According to r2SCAN, Sm2PdO4 (No. 64) has an average volume per atom of 13.9 A^3/atom.

At the r2SCAN+rVV10 level, B<sub>2</sub>Ir<sub>2</sub>La (Fddd, orthorhombic) shows an average volume per atom of 15.2 A^3/atom.

At the r2SCAN+rVV10 level, hexagonal close-packed Zn shows an average volume per atom of 14.1 A^3/atom. When Zn (P63/mmc) is measured, the volume is 15.21 Å³/atom (diffraction).

At the r2SCAN level, Zr2TaC2 (C2/m) shows an average volume per atom of 14.8 A^3/atom.

According to r2SCAN+rVV10, BiO<sub>9</sub>Ta<sub>3</sub> (P2<sub>1</sub>/m, monoclinic) has an average volume per atom of 12.7 A^3/atom.

At the r2SCAN level, Gd<sub>3</sub>InSi (Cmmm, orthorhombic) shows an average volume per atom of 27.0 A^3/atom.

According to r2SCAN, N<sub>4</sub>TaZr<sub>3</sub> (P-6m2, hexagonal) has an average volume per atom of 11.7 A^3/atom.

According to PBEsol, ordered Zr<sub>0.25</sub>Ti<sub>0.75</sub>N (Cmmm, orthorhombic) has an average volume per atom of 9.9 A^3/atom.

According to r2SCAN, CaN<sub>16</sub>Nb<sub>15</sub> (Fmm2, orthorhombic) has an average volume per atom of 10.8 A^3/atom.

According to PBEsol, FeGeTa (Pnma, orthorhombic) has an average volume per atom of 13.7 A^3/atom.

According to r2SCAN, NiRhAl (P-3m1) has an average volume per atom of 12.5 A^3/atom.

According to r2SCAN, BaPdSi<sub>3</sub> (I4mm, tetragonal) has an average volume per atom of 19.9 A^3/atom.